Computed values

PET-OMat-S (machine-learned potential) run on Cd2As3I (space group C2/c), +4.5% biaxial strain in the (001) plane finished: atomic volume = 30.0 Å³/atom; vs measured: unstrained Cd2As3I (C2/c): volume = 26.35 Å³/atom (diffraction)
PBE run on ScAlO3 (space group I4/mcm) finished: atomic volume = 9.6 Å³/atom; vs measured: ScAlO3 (Pnma): volume = 9.30 Å³/atom (293 K, diffraction)
PBE+D3(BJ) run on 3R-MoS2 (space group R3m), pressure: 4 GPa finished: atomic volume = 16.1 Å³/atom; vs measured: MoS2 (R3m) at ambient pressure: volume = 17.68 Å³/atom (diffraction)
PET-OMat-S (machine-learned potential) run on FePd (space group Pm-3m) (remark: not the ground state) finished: atomic volume = 14.1 Å³/atom
PBE run on In4Te3S (space group Cmmm), +1.6% biaxial strain in the (001) plane finished: atomic volume = 33.0 Å³/atom
PBEsol run on Ti2N2O (space group Cmc21) finished: atomic volume = 16.3 Å³/atom
MACE-MPA-0 (machine-learned potential) run on Zn2In2O5 (space group P6_3/mmc) finished: atomic volume = 13.5 Å³/atom
r2SCAN run on M-YTaO4 (space group C2/c) finished: atomic volume = 12.3 Å³/atom; vs measured: YTaO4 (P2/c): volume = 12.22 Å³/atom (diffraction)
PBE run on 4H-Si (space group P63/mmc), +1% biaxial strain in the (11-20) plane finished: atomic volume = 20.7 Å³/atom; vs measured: unstrained Si (Fd-3m): volume = 20.02 Å³/atom (300 K, diffraction)
LDA run on hexagonal Ge2Sb2Te5 (space group P-3m1), -1.6% biaxial strain in the (0001) plane finished: atomic volume = 28.4 Å³/atom
r2SCAN run on ordered Mg0.125Cd0.875O (space group P3m1) finished: atomic volume = 15.8 Å³/atom
PBEsol run on ordered InP0.5Sb0.5 (space group P3m1), -3.6% biaxial strain parallel to (10-10) finished: atomic volume = 28.3 Å³/atom
r2SCAN run on ordered Na0.25Rb0.75H (space group Fmm2) finished: atomic volume = 24.3 Å³/atom
CHGNet 0.3.0+D3(BJ) (machine-learned potential) run on ordered In0.75Ga0.25Se0.625S0.375 (space group P3m1) finished: atomic volume = 26.3 Å³/atom
PET-OMAD-S (machine-learned potential) run on Ta2WMo2C5 (space group P3m1), +3% biaxial strain in the (0001) plane finished: atomic volume = 11.1 Å³/atom
PET-OMat-S (machine-learned potential) run on TiRuO4 (space group Cmmm), -1.5% biaxial strain parallel to (100) finished: atomic volume = 10.5 Å³/atom